B2 SrCd was studied in SCAN, where its average volume per atom equals 32.3 Å3/atom. In experiments on SrCd (Pm-3m), the volume is 32.07 Å³/atom (diffraction). Within optB88-vdW, Zr2FeZn [P4/mmm] is found to have a magnetic moment of 0.11 Bohr magnetons per atom.